DFT results

Formula; Space group; Theory; Volume [Å³ per atom]; measured
Sr2Ca2Sb2O; I4/mmm; DFT-HSE06; 27.8; -
Dy2Fe3Ni; R-3m; DFT-r2SCAN; 16.2; -
SrBiMn2O6; I4mm; DFT-r2SCAN; 11.6; -
BaHg2Sn2; P4/nmm; DFT-r2SCAN; 29.7; -
Cu5O2(AsO4)2; P-1; r²SCAN+U; 12.0; -
Ti4ZnN2; P63/mmc; DFT-r2SCAN; 12.8; -
AgCrSe2; R3m; DFT-r2SCAN; 21.2; volume 20.66 Å³/atom (4 K, diffraction)
RhIr2Te6; C2/m; optB86b-vdW; 24.2; -
BaRuGe; P4/nmm; DFT-r2SCAN; 27.5; -
BaGeO3; P63/mmc; DFT-r2SCAN; 14.1; -
K2Cu3Ge5O14; P-1; r²SCAN+U+rVV10; 13.3; -
elpasolite Cs2NaBiCl6; -; r²SCAN+rVV10; 31.2; volume 31.87 Å³/atom (298 K, diffraction)